KLi2BO3 (Pnma): theory against experiment

Density: calculated: r2SCAN+rVV10 2.32 g/cm³; r2SCAN 2.28 g/cm³ | measured: 2.2 g/cm³ (single crystal, directly measured density); 2.25 g/cm³ (single crystal, calculated from the measured cell, X-ray diffraction)
Volume: calculated: r2SCAN 11.62 Å³/atom; r2SCAN+rVV10 11.43 Å³/atom | measured: 11.82 Å³/atom (diffraction)